* O3Sb2 [Pccn, orthorhombic]: TASK computed band gap 3.43 eV [observed: optical gap = 3.32 eV (taking the transition as direct, at an unstated temperature, by diffuse reflectance, on a powder)]
* Ga2LaNi2 [I4/mmm, tetragonal]: PBEsol computed band gap 0.00 eV